compound; space group; case; experiment; theory; remark; result
PtIrAl₂; I4̄m2; -; -; DFT-r2SCAN; -; "density 12.91 g/cm^3; average nearest-neighbor distance 2.583 Å; a-axis lattice constant 3.653 Å; unit cell dimension c 8.504 Å; average of the 12 shortest interatomic distances from the Ir site 2.730 Å"
YZrF₆; Fm3̄m; at the lattice parameters of ScZrF₆; -; DFT (LDA); -; calculated band-gap energy 0.00 eV
CsAg₂F₃; Immm; -; -; DFT-r2SCAN; -; cell volume per atom 19.0 Å³ per atom
ZnSnF₆; R3̄; -; -; AM05; doubtful: it relaxed to a cell whose proportions differ from the given one's by over 8%; lowest optical phonon frequency at Γ (imaginary shown as negative) 136.1 cm-1
RbInO₂; R3m; -; -; HSEsol; -; calculated band-gap energy 3.75 eV
Pt; -; +2.25% (111) biaxial strain, out-of-plane dimension fixed; unstrained Pt (Fm-3m): band gap = 0 eV (a metal, no gap); MGGAC; -; calculated band-gap energy 0.00 eV
MgLiVO₄; Cmcm; pressure: 5 GPa; MgLiVO4 (Cmcm): a = 5.628, b = 8.612, c = 6.238 Å (293 K, diffraction, on the paper's own axes); DFT-HSE06; -; "a-axis lattice constant 5.546 Å; b 8.457 Å; unit cell dimension c 6.117 Å; density 3.385 g/cm^3; average nearest-neighbor distance 1.768 Å; shortest V nearest-neighbour distance 1.661 Å"
Ba₃HfZrTiO₉; P3m1; +2% (0001) biaxial strain, out-of-plane dimension fixed; -; DFT-HSE06; -; "calculated direct band gap 4.149 eV; ΔE vs. the undeformed cell 13.79 meV per atom; average in-plane stress (tensile positive) 7.600 GPa"